We ran revPBE+D3 on cerium monosilicide (space group Pnma, orthorhombic) and found that its formation energy is -0.7 eV/atom. We ran HSE06 hybrid DFT on NaCl-type terbium nitride and found that its formation energy is -1.7 eV/atom. As measured, it has a formation enthalpy of -350 kJ/mol (powder, 298 K, oxide melt solution calorimetry). We ran r²SCAN-L on weissbergite (TlSbS2) (space group P-1) and found that its formation energy is -0.4 eV/atom. When monoclinic molybdenum dioxide (space group P2_1/c, monoclinic) is calculated with r²SCAN+rVV10, the formation energy is -2.2 eV/atom. As measured, it has a formation enthalpy of -588.9 kJ/mol (298 K). When Tl2SnS3 (space group C2/m) is calculated with PBE0, the formation energy is -0.5 eV/atom. We ran HSE06+D3 on aluminium chloride (space group C2/m, monoclinic) and found that its formation energy is -1.8 eV/atom. Experimentally, it has a formation enthalpy of -704.3 kJ/mol (298.15 K, evaluated thermochemical table). We ran rVV10 on Magnéli phase V5O9 (space group P-1, triclinic) and found that its formation energy is -2.6 eV/atom. Experimentally, it has a formation enthalpy of -3380.4 kJ/mol (298 K). We ran r²SCAN0 on dicopper tin trisulfide (space group Cc, monoclinic) and found that its formation energy is -0.5 eV/atom. In experiments on it, the formation enthalpy is -264 kJ/mol (from its formation enthalpy from sulphides).